First-principles data

| formula | symmetry | system | theory | remark | result | experimental value |
|---|---|---|---|---|---|---|
| RbN$_3$ | P4/mmm | - | r²SCAN | - | length of lattice vector a 3.740 angstrom; cell parameter along the c axis 5.572 angstrom; calculated density 2.717 g/cc; mean distance to the closest neighbouring atom 1.660 angstrom; shortest N–neighbor distance in the first coordination shell 1.182 angstrom; maximum first-shell bond length around nitrogen 1.182 angstrom | RbN3 (tetragonal, I4/mcm): density 2.79 g/cm³ (298 K) |
| zinc-blende GaAs | F-43m | +3% biaxial strain in the (001) plane | GGA-PBEsol | - | volume 23.4 A^3/atom | unstrained GaAs (F-43m): volume 22.59 Å³/atom (diffraction) |
| AlB$_3$N$_4$ | P$\bar{4}$3m | - | PET-OMat-S (machine-learned potential) | - | formation enthalpy -1.01 eV per atom | - |
| rock salt CaTe | Fm$\bar{3}$m | - | GGA-PBEsol | - | length of lattice vector a 6.292 angstrom; calculated density 4.472 g/cc; mean distance to the closest neighbouring atom 3.146 angstrom | a = 6.35 Å (NaCl type, 298 K), density 4.33 g/cm³ (B1) |
| hexagonal NiSe | - | - | GGA-PBEsol | - | ρ(300 K) 25.4 uOhm cm | - |
| zinc blende ZnO | - | pressure: 3 GPa | PET-OMAD-S (machine-learned potential) | without LO-TO splitting | highest phonon wavenumber at q = 0 (without LO–TO splitting) 396 1/cm | ZnO (P63mc): highest zone-centre phonon 552 cm⁻¹ (the silent B1 mode, at 10 K, by inelastic neutron scattering, on a single crystal) |
| ε-Ti$_2$N | - | - | GGA-PBE | - | DOS near E$_F$ (about ±0.2 eV) 0.486 states/eV per atom | - |
| cubic BAs | F$\bar{4}$3m | uniaxial strain ∥ [111]: +3% | HSE06@PBE | - | computed band gap 1.74 eV | unstrained BAs (zincblende, F-43m): band gap 1.82 eV |
| BaSb2O6 | P-31m | - | LDA | - | effective mass of electrons 0.42 m_e | - |
| NbV3 | Fm-3m | - | BLYP | - | volume 15.3 A^3/atom | - |
| delta-SnAu | P6$_3$/mmc | pressure: 2 GPa | GGA-PBEsol | - | volume change -2.078 % | - |
| B3N2P | I-4m2 | - | GGA-PBE | - | static dielectric constant ε$_0$ 9.3 | - |
| hcp Hf | P6$_3$/mmc | [0001], [11$\bar{2}$0] shear strain component = +3% | r²SCAN | - | DOS near E$_F$ (about ±0.2 eV) 0.682 states/eV per atom; ħω_p (directional average) 4.248 eV; orientationally averaged ρλ figure of merit 14.08 10⁻¹⁶ Ω m²; E$_{strain}$ 3.730 meV/atom; shear component of the stress tensor 1.806 GPa | - |
| zinc blende ZnS | F$\bar{4}$3m | - | GGA-PBEsol | - | volume 19.2 A^3/atom | volume 19.78 Å³/atom (diffraction) |
| wurtzite InN | P6$_3$mc | under biaxial strain of -1.6% in the (0001) plane | PBEsol on HSE06 bands + SOC | - | spherically averaged electron mobility μ$_n$ (300 K) 4234 cm²/(V s); mean electron mobility in the plane of strain at 300 K 3724 cm²/(V s); electron mobility perpendicular to the strained plane at 300 K 5252 cm²/(V s); p-type carrier mobility at 300 K (orientational average) 60.37 cm²/(V s); mean μ$_p$ within the strained plane at T = 300 K 64.80 cm²/(V s) | unstrained InN (P63mc): electron mobility 3100 cm²/(V s) (300 K, Hall mobility, relatively pure samples); unstrained InN (wurtzite, P63mc): hole mobility 30 cm²/(V s) (300 K) |
| BN | P$\bar{6}$m2 | (0001) in-plane biaxial strain of +3%, no out-of-plane cell relaxation | GW (G0W0 from PBE) | - | computed minimum vertical band gap 5.749 eV | BN (hexagonal (h-BN), P63/mmc): smallest direct gap 6.4 eV (film, 300 K, photocurrent spectroscopy) |